{"compound": "trigonal C7Pt2Ta8 (0001) surface", "space_group": "No. 164", "method": "r²SCAN", "surface energy [J/m2]": 1.31}
{"compound": "orthorhombic Bi24O41V2", "space_group": "No. 16", "method": "the study of doping limits (r2SCAN, against HSE06's band edges)", "n-type doping limit below the conduction-band bottom [eV]": 0.59, "p-type doping limit above the valence-band top [eV]": 1.68}
{"compound": "monoclinic BaBiInO6W", "space_group": "No. 11", "method": "DD-r2SCANH with spin-orbit coupling", "calculated band gap [eV]": 2.78}
{"compound": "orthorhombic AlBaLaO5Sr", "space_group": "No. 69", "method": "HSE", "formation energy [eV/atom]": -3.13}
{"compound": "orthorhombic CCa3O5", "space_group": "No. 63", "method": "r²SCAN", "net magnetic moment [μB/atom]": 0.00}
{"compound": "triclinic Ag15Ge2N32P15", "space_group": "No. 1", "method": "HSE", "net magnetic moment [μB/atom]": 0.00}
{"compound": "PtSc2Te2", "space_group": "P-3m1", "method": "r²SCAN", "formation energy [eV/atom]": -1.03}
{"compound": "GaTiV2N2", "space_group": "P3m1", "method": "r²SCAN", "elongation of the equilibrium shape": 1.35, "flatness of the equilibrium shape": 1, "share of the equilibrium shape on its main form of face [%]": 29, "mean surface energy of the equilibrium shape [J/m²]": 1.73, "formation energy of a 5 nm particle [eV per atom]": -0.924, "sphericity of the equilibrium shape": 0.93}
{"compound": "orthorhombic ordered MgTe0.25Se0.75", "space_group": "No. 31", "method": "r2SCAN+rVV10", "volume [Å³/atom]": 27.7}
{"compound": "tetragonal AsCuRb2Se4 (301) surface", "space_group": "No. 82", "method": "r²SCAN", "remark": "may be polar", "surface energy [J/m2]": 0.27}
{"compound": "cubic Al2F6Hg", "space_group": "No. 227", "system": "H at an interstitial site (H_i)", "method": "r2SCAN+rVV10, against HSE06's band edges", "defect's donor level, below the conduction-band bottom [eV]": 3.73, "defect's acceptor level, above the valence-band top [eV]": 3.38, "defect's deepest level, from the nearer band edge [eV]": 1.59, "formation energy of interstitial H⁺ at the valence-band top [eV]": 1.20}
{"compound": "monoclinic Cu3O4Ti (11-1) surface", "space_group": "No. 10", "method": "r2SCAN+U+rVV10", "surface energy [J/m2]": 0.88}
{"compound": "GeSiSe4", "space_group": "I-4", "method": "HSE", "calculated band gap [eV]": 2.34}
{"compound": "K2Na13", "space_group": "P42/mnm", "method": "r²SCAN", "shear modulus [GPa]": 2, "Young's modulus [GPa]": 5}
{"compound": "Cs2PdAu2", "space_group": "Cmce", "method": "r2SCAN+rVV10", "volume [Å³/atom]": 29.6}
{"compound": "tetragonal NaOs4Si4Sr2Y", "space_group": "No. 123", "method": "r²SCAN", "density [g/cm³]": 7.26, "energy above competing phases [meV/atom]": 4, "cohesive energy [eV/atom]": 5.56, "states at Fermi level [per eV per atom]": 0.39}
{"compound": "triclinic Li7Cu(SO4)4·4H2O", "space_group": "No. 1", "method": "HSE", "calculated band gap [eV]": 4.55}
{"compound": "tetragonal GeO8TiZr2", "space_group": "No. 82", "method": "r²SCAN", "bulk modulus [GPa]": 221}
{"compound": "Lu3AuO6", "space_group": "P-1", "method": "HSE", "calculated least direct gap [eV]": 3.62, "calculated band gap with spin-orbit coupling [eV]": 3.56}
{"compound": "tetragonal Pt4Rh (121) surface", "space_group": "No. 87", "method": "r²SCAN", "work function [eV]": 5.57}
{"compound": "monoclinic BCd2O5Tl", "space_group": "No. 12", "method": "HSE", "calculated band gap [eV]": 1.51}
{"compound": "tetragonal GeHf (001) surface", "space_group": "No. 141", "method": "r²SCAN", "surface energy [J/m2]": 1.09}
{"compound": "triclinic FeO4P", "space_group": "No. 2", "method": "r2SCAN+U+rVV10", "volume [Å³/atom]": 12.3, "experimental value": "FeO4P (P3121): volume 13.94 Å³/atom (diffraction)"}
{"compound": "cubic AsCTh2", "space_group": "No. 227", "method": "r2SCAN+rVV10", "formation energy [eV/atom]": -1.02}